We ran HSE06 hybrid DFT on Al₄La₂O₁₅Sr₆ in Cc and found that its volume is 14.1 Å³/atom.
When N₂Sr₂Y in P-3m1 is calculated with r2SCAN meta-GGA, the volume is 22.5 Å³/atom.
We ran optB86b-vdW on Ag₂Li₂ScTe₄ in P-3m1 and found that its volume is 24.7 Å³/atom.
We ran rev-vdW-DF2 on Rb6PdGe2S8 in P-1 and found that its volume is 30.0 Å³/atom.
When Ga₂O₇Si₂ in C2/c is calculated with HSE06 hybrid DFT, the volume is 11.1 Å³/atom.
We ran r2SCAN+rVV10 on Bi4SiTe7 in P-3m1 and found that its volume is 33.1 Å³/atom.
When Mo5GeB2 in I4/mcm is calculated with r2SCAN meta-GGA, the volume is 12.8 Å³/atom.
We ran r2SCAN+rVV10 on Mg5Te4Se in P3m1 and found that its volume is 31.9 Å³/atom.
We ran r2SCAN meta-GGA on AgIn₂La₃Se₈ in I-42d and found that its volume is 28.3 Å³/atom.
We ran r2SCAN+rVV10 on Mg4Se3S in R3m and found that its volume is 25.1 Å³/atom.
We ran r2SCAN+rVV10 on trigonal GST-124 and found that its volume is 31.0 Å³/atom.
We ran r2SCAN meta-GGA on dimagnesium silicate in Cmc2₁ and found that its volume is 8.7 Å³/atom. As measured, Mg2SiO4 (Pnma) has a volume of 10.31 Å³/atom (77 K, diffraction).
We ran rev-vdW-DF2 on HfOSe in P2₁3 and found that its volume is 16.3 Å³/atom.
We ran r2SCAN meta-GGA on Pb5MnTi4O15 in P4 and found that its volume is 12.8 Å³/atom.
We ran r2SCAN+rVV10 on BrSW in F-43m and found that its volume is 20.5 Å³/atom.
When AsGe₂Si in R-3 is calculated with r2SCAN+D4, the volume is 22.5 Å³/atom.